Computed values

PBE gives KBiTe2 in R-3m a lowest Γ-point phonon frequency excluding acoustic modes (imaginary reported as negative) of 61.31 1/cm.
PBE+D3(BJ) predicts that ordered MoS1.25Se0.75 in P3m1 has a ρ of 5.958 g/cm^3, an average nearest-neighbor distance of 2.443 angstrom, a lattice parameter along the a axis of 3.195 angstrom, a c of 24.63 angstrom and an average Mo-site bond length (6 nearest neighbors) of 2.448 angstrom.
MEAM (force field) gives Co4Pd in Cmcm a mean atomic volume of 11.9 Å³ per atom.
PET-MAD-S 1.6 (machine-learned potential) predicts that a nanosheet of ordered Mo0.5W0.5Te2 (-0.75% in-plane biaxial strain) has a strain energy of 1.219 meV/atom and an average in-plane stress (tensile positive) of -0.709 N/m.
Stillinger-Weber (force field) predicts that ordered Cd0.25Hg0.5Zn0.25S in Cm (sheared by +1.5% between the [010] and [100] axes) has a strain energy of 0.359 meV/atom and a shearing stress of 0.336 GPa.
PBE gives a nanosheet of TiSnS2Se2 a lowest Γ-point phonon frequency excluding acoustic modes (imaginary reported as negative) of 19.83 1/cm.
PET-OMat-S (machine-learned potential) predicts that LaFe2BiO6 in R32 has a mean atomic volume of 12.4 Å³ per atom.
PET-OMAD-S (machine-learned potential) gives ordered Hf0.5Zr0.5C in P4/mmm (remark: without LO-TO splitting) a highest optical phonon frequency at Γ of 547 1/cm.
PBEsol predicts that PbSiC2 in R3m has a calculated minimum direct band gap of 0.671 eV.
When NaNbO3 (Pbcm) at ambient pressure is measured, the volume is 11.88 Å³/atom (diffraction). LDA predicts that NaNbO3 (sodium niobium oxide) in P4/mbm (under an applied pressure of 8 GPa) has a mean atomic volume of 10.9 Å³ per atom.
PET-OMAD-S (machine-learned potential) gives Ruddlesden–Popper Sr3V2O7 ([001] axis strained by +2%, remaining dimensions unchanged) a strain energy of 3.565 meV/atom and a uniaxial normal stress (compression negative) of 4.585 GPa.
rev-vdW-DF2 predicts that GeBiSbS4 in R3m has a mean atomic volume of 23.9 Å³ per atom.
Experimentally, Se (P3121) has a shear modulus of 6.46 GPa (gray), a Young's modulus of 23.4 GPa (hexagonal, isotropic average from single-crystal elastic constants, ultrasonics), a C11 of 19.8 GPa (at room temperature, on a single crystal), a C12 of 7.1 GPa (hexagonal, single crystal, 300 K) and a C13 of 26.2 GPa (hexagonal, single crystal, 300 K). PBEsol gives trigonal selenium in P3_121 (remark: doubtful: it relaxed to a cell whose proportions differ from the given one's by over 8%) a shear modulus (VRH average) of 22.50 GPa, an aggregate Young's modulus Y (VRH) of 55.39 GPa, a c11 of 47.94 GPa, a c12 of 12.56 GPa and a c13 of 31.49 GPa.
When unstrained MgO (rocksalt, Fm-3m) is measured, the highest zone-centre phonon is 396.5 cm⁻¹ (single crystal, 295 K, infrared reflectance). rigid-ion Morse (force field) gives wurtzite magnesia (biaxially strained by +3% in the (11-20) plane) (remark: without LO-TO splitting) a highest optical phonon frequency at Γ of 599 1/cm.
r2SCAN predicts that In4Al2N5Sb in Cm has a density of states N(E) averaged over approximately EF ± 0.4 eV of 0.216 states/eV per atom.
PBE predicts that ordered Mg0.375Cd0.125Zn0.5O in Pm (biaxially strained by -1.2% in the (001) plane) has a mean atomic volume of 12.7 Å³ per atom.